Simulation summary

crystal & symmetry & functional & remark & V/N [Å^3/atom] & expt. \\
\hline
tetragonal AlAsCa$_{4}$ & P4/mmm & optB88-vdW & - & 31.5 & - \\
ZrNbTi2Si4 & Pm & PET-OMAD-S (machine-learned potential) & - & 15.4 & - \\
LiCrO2 & Cmcm & MACE-MPA-0 (machine-learned potential) & doubtful & 9.3 & LiCrO2 (R-3m): volume 8.76 Å³/atom (diffraction) \\
trigonal PbSe$_{3}$SnZn & P3m1 & PET-MAD-S 1.6 (machine-learned potential) & doubtful: it relaxed to a cell whose proportions differ from the given one's by over 8% & 27.3 & - \\